Crystal, Symmetry, Case, Functional, Remark, Result, expt.
RhIn2, P4/mmm, -, WC, doubtful, density of states within about 0.2 eV of the Fermi level 0.501 states/eV per atom, -
ordered Cs0.5Na0.5MgSb0.25As0.75, I4mm, -3.6% biaxial (001) strain at constant perpendicular cell length, DFT-r2SCAN, -, lowest optical phonon at the zone centre (negative if imaginary) 55.24 cm⁻¹; mean electronic relative permittivity 6.318; long-wavelength refractive index (mean over directions) 2.514, -
VWSi2C4, P3m1, -, DFT-PBEsol, -, elastic constant C33 439.5 GPa; elastic constant C44 66.20 GPa; Poisson's ratio (Hill average) 0.312; longitudinal speed of sound in a polycrystal 7.536 km/s; transverse speed of sound in a polycrystal 3.937 km/s; elastic Debye temperature 588.8 K, -
EuIr3B2, P6/mmm, -, DFT-HSE06, -, formation energy -0.68 eV per atom, -
In5AlAs2Sb4, P3m1, (0001) in-plane biaxial strain of -1%, DFT-r2SCAN, without LO-TO splitting, highest zone-center phonon 344 cm⁻¹, -
Zn2SSe, P3m1, +1.5% uniaxial strain along [0001], DFT-PBEsol, -, "energy relative to the unstrained cell 1.375 meV/atom; uniaxial stress, positive in tension 1.735 GPa", -
ordered AlP0.25As0.75, Amm2, under an applied pressure of 4 GPa, MGGAC, -, theoretical band gap 2.07 eV, -
BaB2ZrS3O3, P1, -, SCAN+rVV10, -, volume 17.5 Å³ per atom, -
WPd4, I4/mmm, -, PBEsol+SOC, doubtful, density of states within about 0.2 eV of the Fermi level 1.027 states/eV per atom, -
Na2H2I3Br, Fmm2, -, PET-OMat-S (machine-learned potential), -, volume 29.6 Å³ per atom, -
PtAgIn6, P-6m2, -, DFT-r2SCAN, doubtful: it relaxed to a cell whose proportions differ from the given one's by over 8%, volume 24.3 Å³ per atom, -
Ti4Bi2Sb5As, Amm2, -, DFT-PBEsol, -, volume 21.0 Å³ per atom, -
Hf2VS2Se3Te, Cm, -, DFT-r2SCAN, -, magnetic moment 0.14 μB per atom, -
MnNiPtAl, F-43m, -, DFT-r2SCAN, -, volume 13.5 Å³ per atom, -
Cd2AsAt, I-42d, -, DFT-r2SCAN, -, hole mass (harmonic mean over directions) 0.165 m_e; highest zone-centre vibration of the computed cell 244.9 cm⁻¹, -
Li2BaAsP, I4mm, -, DFT-r2SCAN, -, formation energy -1.02 eV per atom, -
Sn3Se4Te2, P3m1, -, r²SCAN+D3(BJ), -, lowest optical phonon at the zone centre (negative if imaginary) 17.01 cm⁻¹, -
Pb3CdSTe3, R3m, -, DFT-PBEsol, -, hole mass (harmonic mean over directions) 0.242 m_e; shear modulus (Hill average) 20.64 GPa; Young's modulus (Hill average) 54.57 GPa; elastic constant C11 78.52 GPa; elastic constant C12 36.69 GPa, -
RbScTe2, R-3m, -, DFT-r2SCAN, -, lowest optical phonon at the zone centre (negative if imaginary) 67.83 cm⁻¹; mean electronic relative permittivity 6.885; long-wavelength refractive index (mean over directions) 2.624, -
HfNbFe, Imma, at the lattice parameters of TaNbFe, PET-OMat-S (machine-learned potential), -, lowest optical phonon at the zone centre (negative if imaginary) 71.91 cm⁻¹, -
BaRh, P63/mmc, -, r²SCAN+rVV10, -, formation energy -0.18 eV per atom, -
Ti6AlSiC4, P-6m2, -, r²SCAN+rVV10+SOC, -, formation energy -0.96 eV per atom, -
Ni2CuGa, P4/mmm, applied [110]–[001] shear of +6.75%, DFT-HSE06, -, lowest optical phonon at the zone centre (negative if imaginary) 144.7 cm⁻¹, -
GeO2, C2221, -, DFT-r2SCAN, -, volume 16.2 Å³ per atom, GeO2 (P42/mnm): volume 9.21 Å³/atom (diffraction)